Task: estimate the GFN1-xTB (tight binding) result for TaW6 (space group I4/mmm) (-0.75% biaxial strain in the (001) plane).
Answer: energy relative to the unstrained structure 2.821 meV atom⁻¹ and average of the two in-plane principal stresses (tension taken as positive) -3.519 GPa

Task: estimate the PBE result for Cd2CrO4 (space group I4/mmm) (external pressure of 15 GPa).
Answer: electronic density of states near the Fermi level (within about 0.2 eV) 0.296 states/eV per atom, spin polarization P close to the Fermi level 82.99 % and largest atomic spin magnetic moment 1.691 μB

Task: estimate the PBE result for SnGe3O8 (space group C2/m).
Answer: effective mass of electrons 0.19 mₑ

Task: estimate the PET-OMat-S (machine-learned potential) result for Co3Ni2Si10 (space group C2/m).
Answer: frequency of the lowest Γ-point optical mode (negative values denote imaginary frequencies) 64.58 cm^-1

Task: estimate the r2SCAN+D3(BJ) result for SrBaTi2O6 (space group P4/mmm) (ε_biax = -2% in the (001) plane).
Answer: calculated minimum direct band gap 2.473 eV
In experiments on SrBaTi2O6 (alloy, Pm-3m), the smallest direct gap is 3.96 eV (film, optical transmittance).

Q: What does PBEsol give for InAl (space group Cmmm)?
A: The crystallographic density D_x is 5.463 g/cm3, the average nearest-neighbor distance is 3.046 Å, the lattice parameter a is 3.046 Å, the lattice constant b is 5.316 Å, the c is 5.324 Å and the average distance from the In site to its 10 nearest neighbors is 3.061 Å.

Q: What does PBEsol give for LaAgO2 (space group R-3m) (-1% uniaxial strain along [0001]) (remark: without LO-TO splitting)?
A: The highest Γ-point phonon frequency is 589 cm^-1.

Task: estimate the PBE result for TiSi (space group Cmmm) (+0.5% uniaxial strain along [001]) (remark: without LO-TO splitting).
Answer: highest Γ-point phonon frequency 350 cm^-1

Task: estimate the PBEsol+U result for SrLaZnSbO6 (space group F-43m) (remark: without LO-TO splitting).
Answer: highest Γ-point phonon frequency 782 cm^-1

Task: estimate the rVV10 result for AgInTcCl6 (space group R3).
Answer: ΔE_f -0.87 eV per atom

Q: What does PBE give for SnSiO4 (space group C2)?
A: The lattice parameter a is 9.143 Å, the lattice constant b is 5.272 Å, the c is 9.175 Å, the crystallographic density D_x is 3.167 g/cm3, the average nearest-neighbor distance is 1.768 Å and the angle between the a and c axes of the conventional cell is 91.70 °.

Q: What does PET-OMat-S (machine-learned potential) give for SnGe5N8 (space group Pm)?
A: The volume per atom is 13.4 A^3/atom.

Task: estimate the PBEsol result for a nanosheet of CrMoO6.
Answer: hole eff. mass (directional harmonic avg.) 1.171 mₑ

Q: What does PBEsol give for a nanosheet of bismuth tellurium chloride (BiTeCl) (uniaxially strained by -0.8% along a shortest lattice vector) (remark: without LO-TO splitting)?
A: The highest Γ-point phonon frequency is 194 cm^-1.

Q: What does r²SCAN give for titanium(IV) oxide (TiO2) (space group P42/mnm) (lattice parameters set to SnO2 values)?
A: The incompressibility is 105 GPa.
When unstrained TiO2 (rutile, P42/mnm) is measured, the bulk modulus is 206 GPa.

Q: What does LDA give for fcc columbium (remark: doubtful: the cell is unstable against strain in DFT)?
A: The C11 is -27.66 GPa, the C12 is 288.0 GPa and the C44 is -76.63 GPa.